crystal; space group; system; method; remark; result; measured
K4AuI2Cl; P2/m; -; mTASK; doubtful; electron band mass 0.89 m₀; -
Ba2HgAuAs2; P-6m2; -; WC; -; D(E) averaged from about 0.2 eV below to about 0.2 eV above EF 0.653 states/eV per atom; -
YAg4Ga; F-43m; -; SevenNet-l3i5 (machine-learned potential); -; "aggregate compressional wave velocity VP 3.648 km/s; aggregate shear-wave velocity VS 1.558 km/s; elastic Debye temperature θD 191.5 K"; -
TiZnIn2; P4/mmm; -; PET-OMat-S (machine-learned potential); -; minimum optical phonon frequency ω_min at the Γ point (imaginary modes negative) 93.70 cm-1; -
Mg2SeTe; R3m; -; optB86b-vdW; -; calculated smallest valence-to-conduction band gap at the same k-point 1.756 eV; -
CoPtBr6; R-3; -; PET-OMat-S (machine-learned potential); -; atomic volume 25.9 Å^3/atom; -
Hf2IrCu; Fm-3m; fixed Hf2FeCu cell; HSE; -; calculated band gap 0.00 eV; -
ZnCd2C3N6; C2/m; -; r²SCAN; -; "minimum optical phonon frequency ω_min at the Γ point (imaginary modes negative) 84.98 cm-1; ⟨ε∞⟩ 4.267; direction-averaged n(0) 2.066"; -
Ta4Rh; I4/m; -; GGA-PBEsol; without LO-TO splitting; highest Γ-point phonon frequency 192 cm-1; -
InAl2P2Bi; Cm; -; r²SCAN; -; elastic Debye temperature θD 311.1 K; -
In3AlBi4; P-4m2; -; B1WC; doubtful: the run may have ended in a false, metastable or unconverged electronic or spin state; calculated band gap 0.41 eV; -
ZnY3N; Pm-3m; -; HSE; -; formation enthalpy -0.90 eV/atom; -
TiSiC2; R3m; ε_[0001] = +0.5%, uniaxial; r²SCAN; -; "cell length a 3.180 Å; length of lattice vector c 16.11 Å; volumetric mass density 3.530 g/cm^3; average nearest-neighbor distance ⟨dNN⟩ 1.933 Å; minimum distance from C to its nearest neighbors 1.903 Å; longest C–X distance (X = first-shell neighbor) 2.091 Å"; -
Hf2In2N; R-3m; -; MACE-MPA-0 (machine-learned potential); -; minimum optical phonon frequency ω_min at the Γ point (imaginary modes negative) 51.90 cm-1; -
Rb2BeO2; Ibam; -; r²SCANh; -; calculated smallest valence-to-conduction band gap at the same k-point 3.810 eV; -
Mg4GaNbO8; F-43m; -; r²SCAN; without LO-TO splitting; highest Γ-point phonon frequency 836 cm-1; -
hexagonal diamond Si; P63/mmc; +2% biaxial strain in the (11-20) plane; HSE; -; atomic volume 20.7 Å^3/atom; unstrained Si (Fd-3m): volume = 20.02 Å³/atom (diffraction)
AgCu8; I4/mmm; +0.8% biaxial strain in the (001) plane; HSEsol; -; "strain energy 0.649 meV per atom; ⟨σ∥⟩ (tension positive) 0.743 GPa"; -
Mg2Si; Fm-3m; +2% biaxial strain in the (111) plane, other dimensions held; r²SCAN0; -; calculated band gap 1.29 eV; unstrained Mg2Si (antifluorite, Fm-3m): band gap = 0.77 eV (0 K)
Ag2HgGeS4; I-4; -; GGA-PBEsol; -; "hole effective mass (harmonic mean over directions) 0.742 m₀; Hill-averaged shear modulus GH 16.61 GPa; VRH Young's modulus 45.92 GPa; elastic tensor component C11 79.41 GPa; elastic tensor component C12 58.80 GPa"; -
Zn4S3Te; R3m; ε_[0001] = -3%, uniaxial; Stillinger-Weber (force field); -; atomic volume 21.9 Å^3/atom; -
Zr2AgAl; P4/mmm; -; MS-B86bl; -; "D(E) averaged from about 0.2 eV below to about 0.2 eV above EF 0.804 states/eV per atom; average Fermi velocity 3.613 10⁵ m/s"; -
W2C; R-3m; -; r²SCAN+rVV10; -; "D(E) averaged from about 0.2 eV below to about 0.2 eV above EF 0.428 states/eV per atom; average Fermi velocity 6.335 10⁵ m/s"; -
BeAu2; I4/mmm; -; AM05; -; "D(E) averaged from about 0.2 eV below to about 0.2 eV above EF 0.247 states/eV per atom; average Fermi velocity 11.35 10⁵ m/s; direction-averaged ωp 8.611 eV; Drude ħω_p (ab-plane component) 8.522 eV; intraband plasma frequency ωp (E ∥ c) 8.787 eV; direction-averaged ρλ 8.447 10⁻¹⁶ Ω m²"; -